DFT results

Ni1 O48 Rh8 Sr7 Te8 in No. 1 / r2SCAN / energy of formation -1.52 eV/atom
Ti1 W7 in No. 123 / r2SCAN+rVV10 / density 17.64 g/cm³ / energy above competing phases 0 meV/atom / cohesive energy 8.03 eV/atom / states at Fermi level 0.35 per eV per atom
B2 Mn1 W2 in No. 127, (100) facet / r2SCAN / work function 4.33 eV
Ce2 Ni2 Zn1 in No. 71 / r2SCAN / bulk modulus 69 GPa
In6 Mo1 O12 in No. 148, Se interstitial / the study of a defect (r2SCAN, against HSE06's band edges, with one trapped carrier's self-interaction removed) / defect's formation energy in mid-gap, under the growth that favours it 0.82 eV / interstitial's formation energy in mid-gap, from its element 0.82 eV
In1 La8 O24 Sc7 in No. 2 / HSE06 / volume 13.3 Å³/atom
Ir4 Sc3 Zn1 in No. 123 / r2SCAN / volume 15.8 Å³/atom
YGa2 in P6/mmm / r2SCAN+rVV10 / volume 20.6 Å³/atom; vs experiment: volume 21.05 Å³/atom (diffraction)
BiBr2F in Immm / G0W0 with spin-orbit coupling / calculated band gap 3.47 eV
spinel MgSc<sub>2</sub>Te<sub>4</sub> / r2SCAN+rVV10 / volume 31.3 Å³/atom
CaMgCu4 in F-43m / r2SCAN / bulk modulus 86 GPa
Ca8 Nb1 O38 Ta11 in No. 3 / r2SCANh / calculated band gap 4.08 eV
Mg2 Pd3 Sc3 in No. 193 / r2SCAN / volume 18.7 Å³/atom
Ba6 Ge5 N2 in No. 59 / r2SCAN / bulk modulus 39 GPa
Y3Si6N11 in P4bm / HISS / calculated band gap by HISS 4.93 eV / calculated excess of the least direct gap over the band gap by HISS 0.06 eV
Ba17 Ca9 O27 Sn1 in No. 156 / PBE0 / calculated band gap 3.48 eV
LaPt2Si2 in I4/mmm / r2SCAN / bulk modulus 137 GPa
MgSi2O5 in P-1 / r2SCAN+rVV10 / energy of formation -3.01 eV/atom
LaPd4P2 in P42/mnm / r2SCAN / volume 16.7 Å³/atom
Ba1 Cu2 Te2 in No. 62 / r2SCAN+rVV10 / bulk modulus 55 GPa
Be1 Mg1 Te2 in No. 122 / HSE06 / calculated least direct gap 2.86 eV / calculated band gap with spin-orbit coupling 2.57 eV
F2 O2 S1 in No. 92, N replacing O / r2SCAN+rVV10, against HSE06's band edges / defect's deepest level, from the nearer band edge 3.69 eV / defect's donor level, below the conduction-band bottom 6.87 eV / defect's acceptor level, above the valence-band top 4.64 eV / defect's classical barrier to capture 3.32 eV / peak energy of the acceptor's emission 3.64 eV
Ga2 P1 Sb1 in No. 122 / r2SCAN+rVV10 / density 5.08 g/cm³ / energy above competing phases 35 meV/atom / cohesive energy 3.42 eV/atom
F12 P4 Pd1 in No. 217, Ag interstitial / the study of a defect (r2SCAN+rVV10, against HSE06's band edges) / defect's formation energy in mid-gap, under the growth that favours it 3.01 eV / interstitial's formation energy in mid-gap, from its element 3.01 eV